## SrGaSb in Pnma, (110) surface, 8.3 Å film
HSE06 results
calculated bandgap: 0.0 eV

## monoclinic MgAuBiTe₃ (100) surface in P2₁/m, film thickness 8.4 Å
HSE06 results
remark: doubtful: the smearing may have much effect on the result
calculated bandgap: 0.0 eV

## SnSiO4 in P63mc
HSE12s results
calculated bandgap: 5.4 eV

## RbO4Br in Pnma, (100) surface, 14.1 Å film
HSE06 results
calculated bandgap: 5.7 eV

## Sc5Co4Pd in P4/mmm, (110) surface, 6.5 Å film
PBEsol results
calculated bandgap: 0.0 eV

## monoclinic RhAgTe₄ (100) surface in P2/m, film thickness 15.4 Å
HSE06 results
calculated bandgap: 0.0 eV

## monoclinic gallium(II) iodide (GaI₂) in C2, (100)-oriented surface, film thickness 20.6 Å
rMS-RPBEl results
calculated bandgap: 2.8 eV

## tetragonal MoInO₄ in I4₁md
BEEF-vdW results
calculated bandgap: 0.0 eV

## monoclinic Ge₃SSeTe (010) surface in Cm, film thickness 4.0 Å
HSEsol results
calculated bandgap: 1.5 eV

## Ga3Al2N3As2 in Cm
HSE06 results
calculated bandgap: 0.2 eV

## tetragonal Ir₃Pt in P4/mmm
PBEsol results
calculated bandgap: 0.0 eV

## monoclinic indium(I) selenide (In₂Se) in C2/m
HSE06 results
calculated bandgap: 0.0 eV

## TiTe2 in R-3m, sheet, 4 layers
HSE06+D3(BJ) results
calculated bandgap: 0.0 eV
experimental value: bulk TiTe2 (P-3m1): band gap 0 eV (metallic, no gap)

## tetragonal Ca₂AsH in P4/nmm
PBEsol results
calculated bandgap: 0.7 eV

## orthorhombic Co₂Pt₃ in Fmmm
PBEsol+DMFT results
calculated bandgap: 0.0 eV

## tetragonal Cs₂OsO₂Cl₄ (100) surface in I4/mmm, film thickness 14.4 Å
PBEsol results
calculated bandgap: 1.4 eV